When tetragonal Ba23Sr8AgO32 [P4/mmm] is calculated with r²SCAN0, the density is 5.86 g/cm³ and the energy above competing phases is 62 meV/atom.
When a (111)-oriented surface of orthorhombic TaMoB2 [Amm2] is calculated with BEEF-vdW, on RPBE's structures, the adsorption energy of O by BEEF-vdW is -1.39 eV.
We ran r²SCAN+rVV10 on orthorhombic La6Sn3O2 [Cmmm] and found that its volume is 30.1 Å³/atom.
When Zn31SnO16S16 [C2] is calculated with r²SCANh, the energy of formation is -1.25 eV/atom.
We ran PBEsol, for its lowest face on rhombohedral Sc4Te2Se [R-3m] and found that its surface energy is 0.44 J/m² and its work function is 3.51 eV.
When CaIn2S4 [Pnma] is calculated with r²SCAN+rVV10, the shear modulus is 33 GPa and the Young's modulus is 87 GPa.
We ran HSE06 hybrid DFT on rhombohedral TlNiF6 [R-3] and found that its calculated least direct gap is 3.39 eV.
When hexagonal Mo4GaAlC2 [P-6m2] is calculated with r2SCAN meta-GGA, the bulk modulus is 202 GPa.
When a (017)-oriented surface of orthorhombic Ba3Pt4As4 [Immm] is calculated with r2SCAN meta-GGA, the work function is 3.65 eV.
We ran r2SCAN meta-GGA on trigonal LaPtSbO6 [P312] and found that its energy of formation is -1.96 eV/atom.
We ran r²SCAN+rVV10 on cubic Cs2NaAsBr6 [Fm-3m] and found that its volume is 33.1 Å³/atom.
We ran r²SCAN+rVV10 on the (0001) surface of Bi2MgTe4 [R-3m] and found that its surface energy is 0.15 J/m2.
When the (131) surface of Zr3ZnO [Cmcm] is calculated with r2SCAN meta-GGA, the surface energy is 1.80 J/m2.
We ran a hybrid's calculation of manganese's light (HSE06 ΔSCF on r²SCAN+U's structure, scaled to measurement) on orthorhombic CaNb2O4 [Pbcm] and found that its energy of Mn²⁺'s emission is 1.738 eV.
As measured, B2C18O4F12 (P21/c) has a volume of 11.63 Å³/atom (291 K, diffraction). We ran r²SCAN+rVV10 on B2C18O4F12 [P21/c] and found that its volume is 10.9 Å³/atom.
We ran HSE06 with spin-orbit coupling where it matters, at 300 K on ThB4O8 [C2/c] and found that its density-of-states mass of the holes in HSE06 is 5.38 mₑ.
We ran r2SCAN meta-GGA on monoclinic AlTaO4 [P2/c] and found that its energy of formation is -3.20 eV/atom.
When orthorhombic ScAlB3 [Cmcm] is calculated with r2SCAN meta-GGA, the elongation of the equilibrium shape is 1, the flatness of the equilibrium shape is 1.1, the share of the equilibrium shape on its main form of face is 53 %, the mean surface energy of the equilibrium shape is 2.175 J/m², the formation energy of a 5 nm particle is -0.421 eV per atom and the sphericity of the equilibrium shape is 0.93.
We ran r2SCAN meta-GGA on the (201) surface of Zr4PdSi [P4/mcc] and found that its surface energy is 1.98 J/m2.
As measured, TbTiSi (P4/nmm) has an ordered moment of 8.5 μB (for Tb, 2 K, neutron powder diffraction). We ran r2SCAN meta-GGA on tetragonal TbTiSi [P4/nmm] (remark: 4f moments left out) and found that its largest atomic moment is 0.69 μB, its magnetisation is 0.04 T, its size of the spin polarisation at Fermi level is 19 % and its lead of parallel spins over the best other order is -5 meV per magnetic atom.
When monoclinic LiPrO2 [P21/c] is calculated with r²SCAN (on a learned potential's structures, which DFT didn't relax again where its forces were small, with any size correction from that potential's own relaxations), the migration barrier for O by vacancies along the easiest path is 0.69 eV.
We ran RPBE on the (20-1) surface of In5Bi2Te [Cm] (remark: relaxed again into space group Fmm2, with a volume 10% larger than its try's) and found that its adsorption energy of CO by RPBE is -0.02 eV, its adsorption energy of COOH by RPBE is 0.05 eV and its adsorption energy of CO less that of COOH by RPBE is -0.07 eV.
When a (11-21)-oriented surface of hexagonal Lu3Pt5 [P-62m] is calculated with r2SCAN meta-GGA, the surface energy is 1.43 J/m2.
We ran r²SCAN+rVV10 on the (113) surface of MgZnS2 [P-4m2] and found that its surface energy is 0.90 J/m2.
When Ag3Ge5P6 [I-43m] is calculated with r2SCAN meta-GGA, the shear modulus is 41 GPa and the Young's modulus is 103 GPa.
When a chlorine interstitial defect in tetragonal Zr3SiO8 [I-42m] is calculated with r2SCAN meta-GGA (remark: with one O atom pushed out of its site, with the framework broken), the binding energy of one added Cl atom is -5.18 eV.
We ran HSE06+D3 on trigonal BiSiTe3 [P-31m] and found that its net moment is 0.00 μB/atom.
When TmAgTe2 [P-421m] is calculated with a search for surface states (r²SCAN+rVV10) (remark: 4f levels left out), the calculated reach of empty surface states into the gap is 0.02 eV, the calculated reach of filled surface states into the gap is 0.00 eV and the calculated part of the gap that surface states fill is 0.02 eV.
We ran r2SCAN meta-GGA on Sc4In2O [I4/mmm] and found that its bulk modulus is 83 GPa.
When triclinic Zn15CrHf16O48 [P1] is calculated with r2SCAN meta-GGA (remark: the magnetic order is undecided), the net moment is 0.05 μB/atom.
We ran r²SCAN+U on triclinic V4Mo2O13 [P1] (remark: the magnetic order is undecided) and found that its net moment is 0.32 μB/atom.
We ran HSE06 hybrid DFT on rhombohedral Sb6O8S [R-3] and found that its energy of formation is -1.08 eV/atom.